Computed values

VTaMoIr [F-43m] by RPA@PBEsol (remark: doubtful: it includes the strain energy of another functional's geometry) => ΔEf -0.38 eV per atom
Ba6Re2N6O [R-3], +1.6% biaxial strain in the (0001) plane, other dimensions held by HSE06 hybrid DFT => computed VBM–CBM gap 0.00 eV
Ta2Se3 [P2_1/m], +0.75% biaxial strain in the (100) plane by MS-PBEl => computed VBM–CBM gap 0.00 eV
Sr2CdBi2 [Cmc2_1] by r2SCAN meta-GGA => computed VBM–CBM gap 0.40 eV
Cd2Pb3S3Se2 [R-3m], on the lattice of Mg2Pb3S3Se2 by DFT (PBEsol) => median optical excitation energy 3.023 eV
MoMn2Ga [Fm-3m] by r2SCAN+SOC (remark: doubtful) => electronic DOS in a window of about ±0.2 eV centered on the Fermi energy 0.458 states/eV per atom, maximum local spin moment 3.445 μ_B, magnitude of the largest atomic orbital magnetic moment 0.008 μ_B
Fe5Pt4Co [Pmmm] by MACE-MPA-0 (machine-learned potential) => atomic volume 13.6 Å³ per atom
urea (CH4N2O) [P-42_1m] by HSE06+D3 => computed VBM–CBM gap 6.69 eV [lab value: optical gap = 6.18 eV (optical data)]
Ni12MgSi3 [P4/mmm] by HSE06 hybrid DFT (remark: doubtful) => ΔEf -0.37 eV per atom
Sr2RuZnO6 [I4/m] by r2SCAN meta-GGA => transverse sound velocity vt of the polycrystalline aggregate 2.740 km s⁻¹, Debye temperature derived from elastic moduli 399.0 K
Hf4ZrAg5 [P4/mmm] by DFT (PBEsol) (remark: doubtful) => electronic DOS in a window of about ±0.2 eV centered on the Fermi energy 0.952 states/eV per atom
Hf2Au4Cd3 [P-3m1] by DFT (PBEsol) => minimum optical phonon frequency ω_min at the Γ point (imaginary modes negative) 43.56 cm^-1
BaAg2SiS3Se [P1] by MACE-MPA-0 (machine-learned potential) => minimum optical phonon frequency ω_min at the Γ point (imaginary modes negative) 36.97 cm^-1
Fe5Pt4Ni [P4/mmm], +1.5% uniaxial strain along [001] by BEEF-vdW => electronic DOS in a window of about ±0.2 eV centered on the Fermi energy 0.647 states/eV per atom, spin polarization P close to the Fermi level -45.34 %, maximum local spin moment 2.867 μ_B
AgIn4 [R-3m] by MACE-MPA-0 (machine-learned potential) => GH 4.93 GPa, VRH-averaged elastic modulus E 14.14 GPa, stiffness matrix element C11 41.46 GPa, stiffness matrix element C12 30.06 GPa, stiffness matrix element C13 34.82 GPa, stiffness matrix element C33 43.23 GPa
Ru4Ni5 [I4/mmm] by SevenNet-l3i5 (machine-learned potential) => stiffness matrix element C44 109.6 GPa, Poisson's ratio (Hill) 0.346, longitudinal wave velocity of the polycrystalline aggregate 5.324 km s⁻¹, transverse sound velocity vt of the polycrystalline aggregate 2.582 km s⁻¹, Debye temperature derived from elastic moduli 374.4 K
NbO2 (niobium dioxide) [Pbca] by MACE-MPA-0 (machine-learned potential) (remark: doubtful: the cell is unstable against strain in DFT) => GH 57.12 GPa, VRH-averaged elastic modulus E 155.6 GPa, Poisson's ratio (Hill) 0.362, longitudinal wave velocity of the polycrystalline aggregate 6.567 km s⁻¹, transverse sound velocity vt of the polycrystalline aggregate 3.057 km s⁻¹, Debye temperature derived from elastic moduli 456.6 K [lab value: NbO2 (I41/a): Debye temperature = 597 K (from elastic constants, from low-temperature ultrasonic elastic constants); NbO2 (tetragonal, I41/a): shear modulus = 97.7 GPa (298 K, Hill average from single-crystal constants, ultrasonic pulse), Poisson's ratio = 0.319 (296 K, Hill average from single-crystal constants, ultrasonic pulse), longitudinal speed of sound = 7.832 km/s (296 K, Hill average from single-crystal constants, ultrasonic pulse), transverse speed of sound = 4.069 km/s (298 K, Hill average from single-crystal constants, ultrasonic pulse)]
CSi5 [R32] by HSE06 hybrid DFT => ΔEf 0.26 eV per atom
ZrTiIr [Imma], -0.5% biaxial strain in the (001) plane by r2SCAN meta-GGA => electronic DOS in a window of about ±0.2 eV centered on the Fermi energy 0.712 states/eV per atom, E_strain 0.823 meV/atom, avg. in-plane stress (+ = tension) -1.300 GPa
V2CoNiSi2 [P-4m2], +1% biaxial strain in the (001) plane by revTPSS => electronic DOS in a window of about ±0.2 eV centered on the Fermi energy 0.867 states/eV per atom, maximum local spin moment 0.394 μ_B
Zn2Pd6B [Fm-3m] by DFT (PBEsol) => minimum optical phonon frequency ω_min at the Γ point (imaginary modes negative) -47.88 cm^-1
hexagonal lithium peroxide [P6_3/mmc], -4.5% biaxial strain in the (10-10) plane by r2SCAN meta-GGA => atomic volume 7.4 Å³ per atom [lab value: unstrained LiO (P63/mmc): volume = 8.47 Å³/atom (diffraction)]
Cu3In2Sn3 [R-3m] by r2SCAN+rVV10 => atomic volume 20.4 Å³ per atom
YbIn2O4 [C2/m] by r2SCAN meta-GGA => ΔEf -2.30 eV per atom
Nb3ZrSi2Sn2 [P-6m2] by HSE06 hybrid DFT (remark: doubtful) => electronic DOS in a window of about ±0.4 eV centered on the Fermi energy 0.399 states/eV per atom
ZrW2MoC4 [C2/m] by MACE-MPA-0 (machine-learned potential) => bulk modulus B0 283 GPa
Sc3In3Sb2S4 [P-1] by PET-OMat-S (machine-learned potential) => ΔEf -0.94 eV per atom
CsBH2F2 [P-4m2], Pmm2 order with 67% unlike pairs by DFT (PBEsol) => effective mass of electrons 0.81 m₀
BaWN3 [C2/m] by r2SCAN meta-GGA => ΔEf -0.81 eV per atom
Ge4SeTe3 [Pm], +0.8% uniaxial strain along [100] by rev-vdW-DF2 => E_strain 8.189 meV/atom, tension-positive uniaxial stress 1.012 GPa
PbCdZnSe3 [P3m1] by PET-OMat-S (machine-learned potential) => minimum optical phonon frequency ω_min at the Γ point (imaginary modes negative) 11.85 cm^-1
Mn6O [P-31m], -2.25% uniaxial strain along [11-20], other dimensions held by DFT-LDA => electronic DOS in a window of about ±0.2 eV centered on the Fermi energy 1.122 states/eV per atom